CuP2O6 in Pbam was studied in DFT (r2SCAN), where its largest atomic moment equals 0.73 μB, its magnetisation equals 0.00 T and its lead of parallel spins over the best other order equals -13 meV per magnetic atom. Within r2SCAN+U+rVV10, ZnFeCl4 in R-3m (remark: the magnetic order is undecided) is found to have a largest atomic moment of 3.62 μB, a magnetisation of 0.37 T and a lead of parallel spins over the best other order of 0.0 meV per magnetic atom. Within r2SCAN+U, KCr3F9 in C2/c is found to have a largest atomic moment of 3.12 μB, a magnetisation of 0.00 T and a lead of parallel spins over the best other order of -6 meV per magnetic atom. Measurements on KFeBr3 (Pnma) find an ordered moment of 3.7 μB (for Fe, neutron diffraction). Within r2SCAN+U, KFeBr3 in Pnma is found to have a largest atomic moment of 3.62 μB, a magnetisation of 0.00 T and a lead of parallel spins over the best other order of -1 meV per magnetic atom. Within DFT (r2SCAN), Mn6PtAu2 in I4/mmm is found to have a largest atomic moment of 3.99 μB, a magnetisation of 0.00 T, a size of the spin polarisation at Fermi level of 0.0 % and a lead of parallel spins over the best other order of -374 meV per magnetic atom. Rb2CrVF6 in I4/mmm was studied in r2SCAN+U, where its largest atomic moment equals 3.13 μB, its magnetisation equals 0.00 T and its lead of parallel spins over the best other order equals -21.6 meV per magnetic atom. Fe2TeCl2 in I-4m2 was studied in r2SCAN+U+rVV10, where its largest atomic moment equals 3.48 μB, its magnetisation equals 0.00 T and its lead of parallel spins over the best other order equals -43.6 meV per magnetic atom. Cs3CuO3 in P-62m was studied in DFT-PBE, where its largest atomic moment equals 0.70 μB, its magnetisation equals 0.00 T and its lead of parallel spins over the best other order equals -4 meV per magnetic atom. When Fe2CoGa (L2_1, Fm-3m) is measured, the saturation moment per atom is 1.27 μB. Fe2CoGa in P-43m was studied in DFT-PBE, where its largest atomic moment equals 2.58 μB, its magnetisation equals 1.34 T, its size of the spin polarisation at Fermi level equals 39 % and its lead of parallel spins over the best other order equals 454 meV per magnetic atom. Within r2SCAN+U, NaMnCrO4 in Imma is found to have a largest atomic moment of 2.79 μB, a magnetisation of 0.93 T and a lead of parallel spins over the best other order of 7.5 meV per magnetic atom. In experiments on Fe2As (P4/nmm), the ordered moment is 1.28 μB (for Fe, neutron diffraction). Within DFT-PBE, Fe2As in P-62m is found to have a largest atomic moment of 2.34 μB, a magnetisation of 0.96 T, a size of the spin polarisation at Fermi level of 80 % and a lead of parallel spins over the best other order of 47.5 meV per magnetic atom. Within DFT (r2SCAN), FeHfN2 in R-3m is found to have a largest atomic moment of 3.52 μB, a magnetisation of 0.00 T, a size of the spin polarisation at Fermi level of 0.0 % and a lead of parallel spins over the best other order of -35 meV per magnetic atom. Within DFT (r2SCAN), KCoH3 in P63/mmc (remark: the magnetic order is undecided) is found to have a largest atomic moment of 0.95 μB, a magnetisation of 0.00 T, a size of the spin polarisation at Fermi level of 0.0 % and a lead of parallel spins over the best other order of -3 meV per magnetic atom. LiTaCoGa in F-43m was studied in DFT-PBE, where its largest atomic moment equals 0.52 μB, its magnetisation equals 0.00 T, its size of the spin polarisation at Fermi level equals 0.0 % and its lead of parallel spins over the best other order equals -6.8 meV per magnetic atom. In the lab, LaMnO3 (Pnma) shows an ordered moment of 3.7 μB (orthorhombic, for Mn, 4.2 K). orthorhombic perovskite LaMnO3 was studied in r2SCAN+U, where its largest atomic moment equals 3.51 μB, its magnetisation equals 0.77 T, its size of the spin polarisation at Fermi level equals 100 % and its lead of parallel spins over the best other order equals 93 meV per magnetic atom. RbNi3S4 in P6/mmm was studied in DFT-PBE, where its largest atomic moment equals 0.23 μB, its magnetisation equals 0.06 T, its size of the spin polarisation at Fermi level equals 83 % and its lead of parallel spins over the best other order equals 0.0 meV per magnetic atom. Within DFT-PBE, Na2CoO3 in Cmc21 is found to have a largest atomic moment of 2.46 μB, a magnetisation of 0.00 T and a lead of parallel spins over the best other order of -169 meV per magnetic atom. As measured, NaMnO2 (C2/m) has an ordered moment of 2.92 μB (for Mn, neutron powder diffraction). NaMnO2 in Pnma was studied in r2SCAN+U+rVV10, where its largest atomic moment equals 3.29 μB, its magnetisation equals 0.00 T and its lead of parallel spins over the best other order equals -46 meV per magnetic atom. Within DFT (r2SCAN), Li3TiCl6 in P2/m is found to have a largest atomic moment of 0.73 μB, a magnetisation of 0.00 T and a lead of parallel spins over the best other order of -11 meV per magnetic atom. Cr2TiN3 in Immm was studied in DFT-PBE, where its largest atomic moment equals 1.98 μB, its magnetisation equals 0.00 T, its size of the spin polarisation at Fermi level equals 0.0 % and its lead of parallel spins over the best other order equals -56 meV per magnetic atom. Within r2SCAN+U, Rb2MgCrF6 in P4/mmm is found to have a largest atomic moment of 3.17 μB, a magnetisation of 0.00 T and a lead of parallel spins over the best other order of -10 meV per magnetic atom. CrRh in P63/mmc was studied in DFT (r2SCAN), where its largest atomic moment equals 2.91 μB, its magnetisation equals 0.00 T, its size of the spin polarisation at Fermi level equals 0.0 % and its lead of parallel spins over the best other order equals -389 meV per magnetic atom. In the lab, LaTiO3 (orthorhombic distorted perovskite, Pnma) shows an ordered moment of 0.45 μB (for Ti). In the lab, LaTiO3 (phase not stated) shows a saturation moment per atom of 0.0014 μB (polycrystal, 4.2 K, weak ferromagnet, approximate value). Within r2SCAN+U, LaTiO3 in R-3c is found to have a largest atomic moment of 0.63 μB, a magnetisation of 0.00 T and a lead of parallel spins over the best other order of -11 meV per magnetic atom. Within DFT (r2SCAN), MnRhBe2 in Fm-3m is found to have a largest atomic moment of 3.31 μB, a magnetisation of 0.92 T, a size of the spin polarisation at Fermi level of 48 % and a lead of parallel spins over the best other order of 49 meV per magnetic atom.